compound	space group	system	method	remark	result	expt.
Co4NiPtGa6	#139	pressurized to 5 GPa	DFT-r2SCAN	-	volumetric change -2.408 %	-
Si2GeSn	Fmm2	at 3 GPa	PBEsol on HSE06 bands + SOC	doubtful	directionally averaged electron mobility at 300 K 2868 cm² V⁻¹ s⁻¹	-
Mg2ZnCdO4	I-4	-	DSH	-	computed bandgap 4.5 eV	-
LaTiAu2Ga	I-4m2	-	optB86b-vdW	-	density of states within about 0.2 eV of the Fermi energy 0.813 states/eV per atom	-
Ti2Pt3Ga	P4/mmm	-	DFT-HSE06	-	computed bandgap 0.0 eV	-
Ba3V2O8	R-3m	-	r2SCAN+SOC	-	volume 16 Å³/atom	volume = 15.88 Å³/atom (diffraction)
Mg5NbO6	#12	-	SevenNet-l3i5 (machine-learned potential)	-	volume 10 Å³/atom	-
VMo3Ga2C2	#156	-	SevenNet-l3i5 (machine-learned potential)	-	formation energy -0.3 eV per atom	-
Cd4BeTe5	#44	-	DFT-HSE06	-	computed direct gap E_g,dir 1.808 eV	-
LiMgAlO3	Imm2	-	PET-OMat-S (machine-learned potential)	-	volume 9 Å³/atom	-
cesium hexabromoselenate	#225	-	DFT-r2SCAN	without LO-TO splitting	highest phonon wavenumber at q = 0 (without LO–TO splitting) 211 1/cm	-
La2Rh4ZnIn5	#65	-	DFT-PBEsol	doubtful	density of states within about 0.4 eV of the Fermi energy 0.669 states/eV per atom	-
palmierite-type Ba3Nb2O8	-	-3% (10-10) biaxial strain	r2SCAN+rVV10	-	volume 17 Å³/atom	unstrained Ba3Nb2O8 (R-3m): volume = 17.29 Å³/atom (diffraction)
YHfPdCu	#216	-	HISS	-	min. optical phonon freq. at Γ (imag. as negative) 33.37 1/cm	-
SrOs2O6	P-31m	-	OFR2	doubtful: the gap is so narrow that the bands may be crossed or inverted	computed direct gap E_g,dir 0.165 eV	-
Al3Zn2Sn	#123	-	SOGGA	-	formation energy 0.1 eV per atom	-